Q: What does PBE0 give for K2CuAs (space group Cmcm, #63) ((001) biaxial strain, ε = -1.5%)?
A: The theoretical smallest direct gap is 2.595 eV.

Experimentally, ZrSiO4 (I41/amd) has a volume of 10.93 Å³/atom (diffraction).
Q: What does DFT (PBEsol) give for ZrSiO4 (zirconium silicate) (space group F222, #22)?
A: The atomic volume is 19.0 Å^3/atom.